Sc$_2$GeS [P6$_3$/mmc, hexagonal] by DFT (LDA) -> energy of formation -1.5 eV per atom
rhombohedral silver fulminate (AgNCO) by PET-MAD-S 1.6 (machine-learned potential) -> volume 17 Å³ per atom [expt.: volume 16.27 Å³/atom (diffraction)]
Mg$_2$YSi$_2$ [P4/mmm, tetragonal] by PET-MAD-S 1.6 (machine-learned potential) -> volume 20 Å³ per atom
VMoIrAu [Pmmm, orthorhombic], in the VMoIrRh lattice by DFT-r2SCAN -> mean distance to the nearest neighbour 2.702 Å, mean distance from the Au site to its 12 nearest neighbours 2.711 Å